First-principles data

[PBE0] barium magnesium fluoride in Cmc2_1, #36: formation energy = -3.9 eV per atom
[optB86b-vdW] gamma′-tetrairon nitride: net magnetization = 1.9 μB/atom [measured: saturation moment per atom 1.772 μB (powder, magnetization)]
[DFT-r2SCAN] TlTiO(PO4) in Pna21, on the r2SCAN+D4 structure (remark: of the electrons alone, at long wavelengths): refractive index n = 2.05, birefringence magnitude = 0.0743
[DFT-r2SCAN] beta-Ti3Au: formation energy = -0.4 eV per atom